When monoclinic CuAu2Te4 [C2/m] is calculated with PET-OMAD-S (machine-learned potential), the VRH shear modulus G is 18.79 GPa, the Young's modulus E in the Hill approximation is 52.18 GPa, the polycrystalline Poisson's ratio ν (Hill average) is 0.388, the longitudinal sound velocity vl (polycrystalline) is 3.261 km/s, the transverse elastic wave velocity in the polycrystal is 1.393 km/s and the θD^el is 163.2 K.

When monoclinic Lu2TaNbO8 [P2] is calculated with MACE-MPA-0 (machine-learned potential), the VRH shear modulus G is 53.97 GPa, the Young's modulus E in the Hill approximation is 139.4 GPa, the Γ-point frequency of the computational cell's topmost phonon branch is 777.4 cm^-1, the mixing energy relative to LuTaO4 and LuNbO4 in the P2/c structure is 3.765 meV/atom, the polycrystalline Poisson's ratio ν (Hill average) is 0.292 and the longitudinal sound velocity vl (polycrystalline) is 4.622 km/s.

We ran PET-MAD-S 1.6 (machine-learned potential) on tetragonal Sc3AgIn2 [P4/mmm] and found that its VRH shear modulus G is 27.77 GPa, its Young's modulus E in the Hill approximation is 73.72 GPa, its second-order elastic constant C11 is 90.78 GPa, its second-order elastic constant C12 is 49.19 GPa, its second-order elastic constant C13 is 68.85 GPa and its second-order elastic constant C33 is 97.95 GPa.

When Hf2NiCu3Ga2 [P3m1] is calculated with MACE-MPA-0 (machine-learned potential), the VRH shear modulus G is 65.76 GPa, the Young's modulus E in the Hill approximation is 171.0 GPa, the second-order elastic constant C11 is 230.6 GPa, the second-order elastic constant C12 is 115.8 GPa, the second-order elastic constant C13 is 83.09 GPa and the second-order elastic constant C33 is 257.6 GPa.

When M-YTaO4 [C2/c] is calculated with MACE-MPA-0+D3(BJ) (machine-learned potential), the VRH shear modulus G is 73.30 GPa, the Young's modulus E in the Hill approximation is 190.5 GPa, the polycrystalline Poisson's ratio ν (Hill average) is 0.299, the longitudinal sound velocity vl (polycrystalline) is 5.864 km/s, the transverse elastic wave velocity in the polycrystal is 3.139 km/s and the θD^el is 450.7 K. As measured, YTaO4 (P2/c) has a Young's modulus of 182 GPa (film, nanoindentation).

When triclinic Co6Ni5 [P-1] is calculated with MACE-MPA-0 (machine-learned potential), the VRH shear modulus G is 114.3 GPa, the Young's modulus E in the Hill approximation is 291.9 GPa, the Γ-point frequency of the computational cell's topmost phonon branch is 250.7 cm^-1, the polycrystalline Poisson's ratio ν (Hill average) is 0.277, the longitudinal sound velocity vl (polycrystalline) is 6.449 km/s and the transverse elastic wave velocity in the polycrystal is 3.580 km/s.

We ran SevenNet-0 (machine-learned potential) on orthorhombic MgIn3Ga2O8 [Imm2] and found that its VRH shear modulus G is 41.89 GPa, its Young's modulus E in the Hill approximation is 114.0 GPa, its Γ-point frequency of the computational cell's topmost phonon branch is 530.5 cm^-1, its mixing energy relative to MgGa5O8 and MgIn5O8 in the F-43m structure is 27.15 meV/atom, its polycrystalline Poisson's ratio ν (Hill average) is 0.361 and its longitudinal sound velocity vl (polycrystalline) is 5.729 km/s.

When AgHgS [C2/m] is calculated with MACE-MPA-0 (machine-learned potential) (remark: doubtful: it relaxed to a cell whose proportions differ from the given one's by over 8%), the VRH shear modulus G is 4.25 GPa, the Young's modulus E in the Hill approximation is 11.66 GPa, the polycrystalline Poisson's ratio ν (Hill average) is 0.372, the longitudinal sound velocity vl (polycrystalline) is 1.709 km/s, the transverse elastic wave velocity in the polycrystal is 0.771 km/s and the θD^el is 86.96 K.

When trigonal Al2GaB3N6 [P31m] is calculated with PET-OMat-S (machine-learned potential), the VRH shear modulus G is 129.5 GPa, the Young's modulus E in the Hill approximation is 328.5 GPa, the Γ-point frequency of the computational cell's topmost phonon branch is 1014 cm^-1, the mixing energy relative to AlBN2 and GaBN2 in the P3m1 structure is -0.629 meV/atom, the polycrystalline Poisson's ratio ν (Hill average) is 0.268 and the empirical Vickers hardness estimate is 19.55 GPa.

When trigonal Pb5SnS3Se3 [P3m1] is calculated with GGA-PBEsol, the VRH shear modulus G is 30.97 GPa, the Young's modulus E in the Hill approximation is 78.29 GPa, the second-order elastic constant C11 is 94.96 GPa, the second-order elastic constant C12 is 28.11 GPa and the second-order elastic constant C13 is 43.02 GPa.

We ran PET-OMat-S (machine-learned potential) on hexagonal Zr3FeAl3Si2 [P-62m] and found that its VRH shear modulus G is 76.07 GPa, its Young's modulus E in the Hill approximation is 190.6 GPa, its second-order elastic constant C11 is 210.2 GPa, its second-order elastic constant C12 is 86.95 GPa, its second-order elastic constant C13 is 87.91 GPa and its second-order elastic constant C33 is 209.1 GPa.

We ran PET-OMat-S (machine-learned potential) on monoclinic Zn2WCu12 [C2/m] and found that its VRH shear modulus G is 37.91 GPa, its Young's modulus E in the Hill approximation is 104.2 GPa, its Γ-point frequency of the computational cell's topmost phonon branch is 237.8 cm^-1, its mixing energy relative to WCu4 and ZnCu4 in the R-3m structure is 98.18 meV/atom, its polycrystalline Poisson's ratio ν (Hill average) is 0.374 and its longitudinal sound velocity vl (polycrystalline) is 4.455 km/s.

We ran SevenNet-l3i5+D3(BJ) (machine-learned potential) on BaAl2S4 [P4/nbm] and found that its VRH shear modulus G is 17.83 GPa, its Young's modulus E in the Hill approximation is 45.43 GPa, its second-order elastic constant C11 is 52.93 GPa, its second-order elastic constant C12 is 17.58 GPa, its second-order elastic constant C13 is 19.55 GPa and its second-order elastic constant C33 is 92.50 GPa.

We ran PET-OMat-S (machine-learned potential) on hexagonal ZrCrGe [P-62m] and found that its VRH shear modulus G is 72.61 GPa, its Young's modulus E in the Hill approximation is 185.8 GPa, its second-order elastic constant C11 is 247.7 GPa, its second-order elastic constant C12 is 85.78 GPa, its second-order elastic constant C13 is 117.5 GPa and its second-order elastic constant C33 is 152.2 GPa.

We ran SevenNet-l3i5 (machine-learned potential) on tetragonal EuCoRuSi2 [I-4m2] and found that its VRH shear modulus G is 52.94 GPa, its Young's modulus E in the Hill approximation is 136.1 GPa, its mixing energy relative to EuRu2Si2 and EuCo2Si2 in the I4/mmm structure is 25.78 meV/atom, its polycrystalline Poisson's ratio ν (Hill average) is 0.285, its longitudinal sound velocity vl (polycrystalline) is 4.897 km/s and its transverse elastic wave velocity in the polycrystal is 2.684 km/s.

We ran MACE-MPA-0 (machine-learned potential) on rock-salt GaAs [Fm-3m] and found that its VRH shear modulus G is 35.42 GPa, its Young's modulus E in the Hill approximation is 91.71 GPa, its second-order elastic constant C11 is 156.1 GPa, its second-order elastic constant C12 is 33.62 GPa, its second-order elastic constant C44 is 24.14 GPa and its polycrystalline Poisson's ratio ν (Hill average) is 0.295. Experimentally, GaAs (F-43m) has a Young's modulus of 123 GPa and a Poisson's ratio of 0.24. Experimentally, GaAs (phase not stated) has a shear modulus of 46.6 GPa (isotropic average).

We ran PET-MAD-S 1.6 (machine-learned potential) on hexagonal NbMo2N3 [P6322] and found that its VRH shear modulus G is 164.8 GPa, its Young's modulus E in the Hill approximation is 413.7 GPa, its Γ-point frequency of the computational cell's topmost phonon branch is 550.0 cm^-1, its mixing energy relative to MoN and NbN in the P63/mmc structure is -15.26 meV/atom, its polycrystalline Poisson's ratio ν (Hill average) is 0.255 and its longitudinal sound velocity vl (polycrystalline) is 7.553 km/s.

We ran MACE-MPA-0 (machine-learned potential) on double perovskite La2NiPtO6 and found that its VRH shear modulus G is 50.82 GPa, its Young's modulus E in the Hill approximation is 136.2 GPa, its polycrystalline Poisson's ratio ν (Hill average) is 0.340, its longitudinal sound velocity vl (polycrystalline) is 5.082 km/s, its transverse elastic wave velocity in the polycrystal is 2.503 km/s and its θD^el is 357.3 K.

We ran SevenNet-0 (machine-learned potential) on Sr2Ti2AsSbOF2 [I4mm] and found that its VRH shear modulus G is 31.35 GPa, its Young's modulus E in the Hill approximation is 82.14 GPa, its second-order elastic constant C11 is 155.7 GPa, its second-order elastic constant C12 is 72.66 GPa, its second-order elastic constant C13 is 45.20 GPa and its second-order elastic constant C33 is 73.38 GPa.

When Cu3Au-type HfIr3 is calculated with r2SCAN meta-GGA, the VRH shear modulus G is 169.7 GPa, the Young's modulus E in the Hill approximation is 428.4 GPa, the polycrystalline Poisson's ratio ν (Hill average) is 0.262, the longitudinal sound velocity vl (polycrystalline) is 5.070 km/s, the transverse elastic wave velocity in the polycrystal is 2.880 km/s and the θD^el is 383.8 K.

We ran DFT-LDA on monoclinic LiScI4 [C2/m] and found that its VRH shear modulus G is 12.36 GPa, its Young's modulus E in the Hill approximation is 30.93 GPa and its polycrystalline Poisson's ratio ν (Hill average) is 0.251.

We ran GGA-PBEsol on cubic CrFeSi [F-43m] and found that its VRH shear modulus G is 99.68 GPa, its Young's modulus E in the Hill approximation is 260.6 GPa, its second-order elastic constant C11 is 358.1 GPa, its second-order elastic constant C12 is 158.7 GPa, its second-order elastic constant C44 is 99.67 GPa and its polycrystalline Poisson's ratio ν (Hill average) is 0.307.

We ran SevenNet-0 (machine-learned potential) on cubic SrNiSi [P213] and found that its VRH shear modulus G is 20.07 GPa, its Young's modulus E in the Hill approximation is 54.93 GPa, its second-order elastic constant C11 is 94.13 GPa, its second-order elastic constant C12 is 57.40 GPa, its second-order elastic constant C44 is 21.29 GPa and its polycrystalline Poisson's ratio ν (Hill average) is 0.368.

When tetragonal Pt4NiCu4 [I4/mmm] is calculated with PET-OMat-S (machine-learned potential), the VRH shear modulus G is 55.91 GPa, the Young's modulus E in the Hill approximation is 152.8 GPa, the second-order elastic constant C11 is 276.6 GPa, the second-order elastic constant C12 is 135.0 GPa, the second-order elastic constant C13 is 168.1 GPa and the second-order elastic constant C33 is 219.0 GPa.